SrZr(AsO4)2 (C2/m); r2SCAN meta-GGA; gap slope with pressure: 28.2 meV/GPa; computed gap slope with log volume: -1.30 eV; computed least direct gap slope with log volume: -1.30 eV; hydrostatic bulk modulus: 46.2 GPa
orthorhombic Ba2HgS3 (Pnma); r2SCAN+rVV10; gap slope with pressure: 48.4 meV/GPa; computed gap slope with log volume: -2.26 eV; computed least direct gap slope with log volume: -2.26 eV; hydrostatic bulk modulus: 46.8 GPa
monoclinic CaLaFeMoO6 (Pc); r2SCAN+U; gap slope with pressure: -0.9 meV/GPa; computed gap slope with log volume: 0.16 eV; computed least direct gap slope with log volume: 0.46 eV; log moment slope with log volume: 0.22; hydrostatic bulk modulus: 179 GPa
orthorhombic MgSe (Pmmn); r2SCAN+rVV10; gap slope with pressure: 93.9 meV/GPa; computed gap slope with log volume: -2.73 eV; computed least direct gap slope with log volume: -2.73 eV; hydrostatic bulk modulus: 29.0 GPa [measured: MgSe (Fm-3m): bulk modulus = 62.8 GPa (powder, energy-dispersive X-ray diffraction under pressure)]
trigonal Ca9Sn3O2 (P-3m1); r2SCAN meta-GGA; gap slope with pressure: -7.4 meV/GPa; computed gap slope with log volume: 0.36 eV; computed least direct gap slope with log volume: 1.51 eV; hydrostatic bulk modulus: 48.7 GPa
rhombohedral Ba2Sr(BO3)2 (R-3m); r2SCAN meta-GGA; gap slope with pressure: 77.8 meV/GPa; computed gap slope with log volume: -5.85 eV; computed least direct gap slope with log volume: -5.85 eV; hydrostatic bulk modulus: 75.1 GPa
orthorhombic KBaPSe4 (Pnma); r2SCAN+rVV10; gap slope with pressure: -187 meV/GPa; computed gap slope with log volume: 3.46 eV; computed least direct gap slope with log volume: 3.49 eV; hydrostatic bulk modulus: 18.6 GPa
triclinic C4H6Ag2Mo4N6O13 (P-1); r2SCAN+rVV10; gap slope with pressure: -130 meV/GPa; computed gap slope with log volume: 4.20 eV; computed least direct gap slope with log volume: 4.15 eV; hydrostatic bulk modulus: 32.3 GPa
ScAlTe3 (Ama2); r2SCAN+rVV10; gap slope with pressure: -63.2 meV/GPa; computed gap slope with log volume: 1.06 eV; computed least direct gap slope with log volume: 1.04 eV; hydrostatic bulk modulus: 16.7 GPa
monoclinic AgCuAs2O6 (C2/c); r2SCAN meta-GGA; gap slope with pressure: -47.4 meV/GPa; computed gap slope with log volume: 2.16 eV; hydrostatic bulk modulus: 45.5 GPa
orthorhombic NaSc(SeO3)2 (Pnma); r2SCAN meta-GGA; gap slope with pressure: -22.5 meV/GPa; computed gap slope with log volume: 1.04 eV; computed least direct gap slope with log volume: 0.15 eV; hydrostatic bulk modulus: 46.2 GPa
Fe5(PO4)4 (P-1); r2SCAN+U; gap slope with pressure: -6.7 meV/GPa; computed gap slope with log volume: 0.49 eV; computed least direct gap slope with log volume: 0.43 eV; log moment slope with log volume: 0.02; hydrostatic bulk modulus: 73.2 GPa